MACE-MPA-0 (machine-learned potential) run on monoclinic Ba2SnTe3 (space group C2/c), (001) in-plane biaxial strain of -0.75% finished: volume per atom = 41 Å^3/atom
GGA-PBEsol run on triclinic CuAgAl2S2Te2 (space group P1), ordering with P1 symmetry, 67% of pairs unlike finished: volume per atom = 23 Å^3/atom
EAM (force field) run on Co3Ag7 (space group C2/m) finished: volume per atom = 15 Å^3/atom
PET-OMAD-S (machine-learned potential) run on hexagonal Zr5Sb4 (space group P6_3/mcm), (11-20) in-plane biaxial strain of -2% finished: volume per atom = 21 Å^3/atom
r²SCAN run on tetragonal Pb3Sn2Se5 (space group I4/mmm), (001) in-plane biaxial strain of -0.5% finished: volume per atom = 28 Å^3/atom
r²SCAN run on orthorhombic Ta2RuPt (space group Cmmm), -1.6% [001] uniaxial strain finished: volume per atom = 16 Å^3/atom
r²SCAN run on Cs2ThCl6 (space group Fm-3m) finished: volume per atom = 35 Å^3/atom; vs lab value: Cs2ThCl6 (P-3m1): volume 33.68 Å³/atom (diffraction)
PET-OMat-S (machine-learned potential) run on monoclinic YSc2Al2N5 (space group C2/m), (001) in-plane biaxial strain of -0.5% finished: volume per atom = 11 Å^3/atom
r²SCAN run on orthorhombic FeCo2Pd5 (space group Cmmm) finished: volume per atom = 14 Å^3/atom
GGA-PBEsol run on Na3Mn2BiO6 (space group C2/m), at 15 GPa finished: volume per atom = 11 Å^3/atom
PET-OMat-S (machine-learned potential) run on In5SbAs4 (space group I4/mmm) finished: volume per atom = 25 Å^3/atom
r2SCAN+rVV10 run on NaNCO (space group Cm) finished: volume per atom = 13 Å^3/atom